Simulation summary

Crystal & Space group & System & experiment & Functional & Remark & Result \\
\hline
W3P & I-42m & - & a = 9.858, c = 4.8 Å (α-V3S type) & DFT-PBEsol & - & density 16.79 g/cm³; mean distance to the nearest neighbour 2.456 Å; lattice constant a 9.783 Å; lattice constant c 4.816 Å; mean distance from the W site to its first shell of neighbours 2.845 Å \\
TaW2 & P-3m1, trigonal & - & - & DFT-PBEsol & - & density 18.71 g/cm³; mean distance to the nearest neighbour 2.754 Å; lattice constant a 4.507 Å; lattice constant c 2.768 Å; mean distance from the Ta site to its 8 nearest neighbours 2.768 Å \\
W4GeC3 & P-43m & - & - & DFT-PBEsol & - & density 11.66 g/cm³; mean distance to the nearest neighbour 2.101 Å; lattice constant a 4.935 Å; mean distance from the W site to its 4 nearest neighbours 2.170 Å \\
potassium tetrafluorochlorate & I4/mcm, tetragonal & - & a = 6.037, c = 10.757 Å (single crystal, 100 K, single-crystal X-ray diffraction) & DFT-r2SCAN & - & density 2.531 g/cm³; mean distance to the nearest neighbour 1.963 Å; lattice constant a 6.061 Å; mean distance from the Cl site to its 4 nearest neighbours 1.815 Å \\
SnBi & Fm-3m, cubic & - & - & DFT-r2SCAN & - & density 8.645 g/cm³; mean distance to the nearest neighbour 3.157 Å; lattice constant a 6.314 Å; mean distance from the Bi site to its 6 nearest neighbours 3.157 Å \\
CrMoO6 & P4/mmm & - & - & DFT-PBE & - & density 3.923 g/cm³; mean distance to the nearest neighbour 1.834 Å; lattice constant a 5.252 Å; lattice constant c 3.744 Å; mean distance from the Cr site to its 6 nearest neighbours 1.831 Å \\
BiAlO3 & R32, rhombohedral & - & BiAlO3 (perovskite, R3c): density = 8.201 g/cm³ (from unit-cell volume) & DFT-PBE & - & density 7.527 g/cm³; mean distance to the nearest neighbour 2.036 Å; lattice constant a 5.528 Å; lattice constant c 14.20 Å; mean distance from the Bi site to its 6 nearest neighbours 2.423 Å \\
YSc2Al2As5 & R3m & - & - & DFT-PBE & - & density 4.883 g/cm³; mean distance to the nearest neighbour 2.700 Å; lattice constant a 3.870 Å; lattice constant c 47.78 Å; mean distance from the As site to its 6 nearest neighbours 2.746 Å \\
matlockite-type PbFI & - & - & a = 4.235, c = 8.81 Å (PbFCl type) & DFT-PBE & - & density 6.512 g/cm³; mean distance to the nearest neighbour 2.855 Å; lattice constant a 4.224 Å; mean distance from the I site to its 13 nearest neighbours 3.859 Å \\
zinc telluride & R3m, rhombohedral & - & ZnTe (cubic, F-43m): density = 5.51 g/cm³ (298 K) & DFT-PBEsol & - & density 5.726 g/cm³; mean distance to the nearest neighbour 2.627 Å; lattice constant a 4.290 Å; lattice constant c 63.20 Å; mean distance from the Te site to its 4 nearest neighbours 2.629 Å \\
HfVO4 & P2_1/c, monoclinic & - & - & DFT-PBEsol & - & density 7.399 g/cm³; mean distance to the nearest neighbour 1.937 Å; lattice constant a 5.522 Å; lattice constant b 4.692 Å; lattice constant c 5.542 Å; β of the conventional cell 113.5 ° \\
ZrGeSi2S8 & I-4, tetragonal & - & - & DFT-PBEsol & - & density 3.594 g/cm³; mean distance to the nearest neighbour 2.222 Å; lattice constant a 5.708 Å; lattice constant c 13.52 Å; mean distance from the S site to its first shell of neighbours 2.160 Å \\
Cs2Au2Br5I & Fmm2, orthorhombic & - & - & DFT-PBE & - & density 5.084 g/cm³; mean distance to the nearest neighbour 2.827 Å; lattice constant a 11.45 Å; lattice constant b 11.89 Å; lattice constant c 11.38 Å; mean distance from the I site to its first shell of neighbours 2.704 Å \\
AgNaBeF4 & P6_3, hexagonal & - & - & DFT-r2SCAN & - & density 3.884 g/cm³; mean distance to the nearest neighbour 1.754 Å; lattice constant a 5.198 Å; lattice constant c 7.888 Å; mean distance from the Ag site to its 9 nearest neighbours 2.697 Å \\
face-centered cubic tin & - & - & Sn (white, tetragonal, I41/amd): density = 7.31 g/cm³ (298 K) & DFT-PBE & - & density 7.006 g/cm³; mean distance to the nearest neighbour 3.414 Å; lattice constant a 4.828 Å; shortest distance from Sn to another atom 3.414 Å \\
TiPtS2Se2 & P2/m, monoclinic & - & - & PBE+D3(BJ) & - & density 6.523 g/cm³; mean distance to the nearest neighbour 2.456 Å; lattice constant a 5.672 Å; lattice constant b 3.549 Å; lattice constant c 5.896 Å; β of the conventional cell 94.19 ° \\
Cu3Ni3In2Sb2 & Pmm2, orthorhombic & - & - & DFT-PBEsol & - & density 8.751 g/cm³; mean distance to the nearest neighbour 2.492 Å; lattice constant a 4.180 Å; lattice constant b 5.217 Å; lattice constant c 7.310 Å; mean distance from the Cu site to its 11 nearest neighbours 2.717 Å \\
RhMn & P4/mmm, tetragonal & - & a = 2.779, c = 3.56 Å (diffraction) & DFT (LDA) & not the ground state & density 11.07 g/cm³; mean distance to the nearest neighbour 2.551 Å; lattice constant a 2.572 Å; lattice constant c 3.579 Å; mean distance from the Mn site to its 14 nearest neighbours 2.704 Å \\
PbHg6Se7 & R3m, rhombohedral & - & - & DFT-PBE & - & density 7.253 g/cm³; mean distance to the nearest neighbour 2.731 Å; lattice constant a 4.452 Å; lattice constant c 78.59 Å; mean distance from the Se site to its first shell of neighbours 2.742 Å \\
GaScN2 & P4/mmm & - & - & DFT-PBEsol & - & density 5.676 g/cm³; mean distance to the nearest neighbour 2.180 Å; lattice constant a 3.082 Å; lattice constant c 4.394 Å; mean distance from the Ga site to its 6 nearest neighbours 2.185 Å \\
ordered ReO3-type FeZrF6 & - & - & a = 8.086 Å (ordered ReO3 type, cubic, 298 K) & DFT-PBEsol & - & density 3.273 g/cm³; mean distance to the nearest neighbour 2.016 Å; lattice constant a 8.092 Å; mean distance from the Fe site to its 6 nearest neighbours 2.032 Å \\
TiW3 & Cmmm & - & - & DFT-PBEsol & - & density 15.90 g/cm³; mean distance to the nearest neighbour 2.717 Å; lattice constant a 3.151 Å; lattice constant b 4.476 Å; lattice constant c 8.877 Å; mean distance from the Ti site to its 8 nearest neighbours 2.733 Å \\
Ta3CrC2 & P6_3/mmc, hexagonal & - & - & DFT-PBEsol & - & density 13.74 g/cm³; mean distance to the nearest neighbour 2.268 Å; lattice constant a 3.077 Å; lattice constant c 18.24 Å; mean distance from the Cr site to its 12 nearest neighbours 2.864 Å \\
InAgO & C2/m, monoclinic & - & - & DFT-PBE & - & density 6.453 g/cm³; mean distance to the nearest neighbour 2.179 Å; lattice constant a 6.457 Å; lattice constant b 7.285 Å; lattice constant c 10.46 Å; β of the conventional cell 92.34 ° \\
CdPb3Te4 & Pm-3m, cubic & +2.4% (001) biaxial strain & - & DFT-PBEsol & - & density 7.762 g/cm³; mean distance to the nearest neighbour 3.159 Å; shortest distance from Cd to its first shell of neighbours 3.159 Å; longest distance from Cd to its first shell of neighbours 3.246 Å; strain normal to the (001) plane -0.358 % \\
ZrTi3Se8 & C222 & - & - & DFT-r2SCAN & - & density 4.984 g/cm³; mean distance to the nearest neighbour 2.543 Å; lattice constant a 7.288 Å; lattice constant b 10.86 Å; lattice constant c 7.294 Å; mean distance from the Se site to its 3 nearest neighbours 2.575 Å \\
tantalum nitride & P-6m2, hexagonal & - & a = 2.936, c = 2.885 Å (B_h); TaN (hexagonal, P-62m): density = 14.36 g/cm³ (theoretical density) & DFT (LDA) & - & density 15.52 g/cm³; mean distance to the nearest neighbour 2.202 Å; lattice constant a 2.907 Å; lattice constant c 2.852 Å; shortest distance from Ta to another atom 2.202 Å \\
CaY2FeO6 & R-3, rhombohedral & - & - & DFT-PBEsol & - & density 5.064 g/cm³; mean distance to the nearest neighbour 1.993 Å; lattice constant a 5.671 Å; lattice constant c 13.06 Å; mean distance from the Y site to its 6 nearest neighbours 2.305 Å \\
C40 vanadium disilicide & - & - & density = 4.71 g/cm³ (CrSi2 type, X-ray density), a = 4.572, c = 6.373 Å (C40) & DFT-PBE & - & density 4.642 g/cm³; mean distance to the nearest neighbour 2.489 Å; lattice constant a 4.567 Å; lattice constant c 6.363 Å; mean distance from the V site to its 10 nearest neighbours 2.584 Å \\
Pb3ZnSSe3 & R3m, rhombohedral & - & - & DFT-PBE & - & density 6.083 g/cm³; mean distance to the nearest neighbour 2.596 Å; lattice constant a 8.364 Å; lattice constant c 12.92 Å; mean distance from the Pb site to its 4 nearest neighbours 2.959 Å \\
Pb2SrCl6 & I4/mmm, tetragonal & - & - & DFT-PBE & - & density 3.817 g/cm³; mean distance to the nearest neighbour 2.791 Å; lattice constant a 5.738 Å; lattice constant c 18.89 Å; mean distance from the Sr site to its 6 nearest neighbours 2.896 Å \\
Li5CuCl6 & C2/m & - & - & DFT (LDA) & - & density 2.814 g/cm³; mean distance to the nearest neighbour 2.469 Å; lattice constant a 18.17 Å; lattice constant b 3.516 Å; lattice constant c 6.082 Å; β of the conventional cell 109.2 ° \\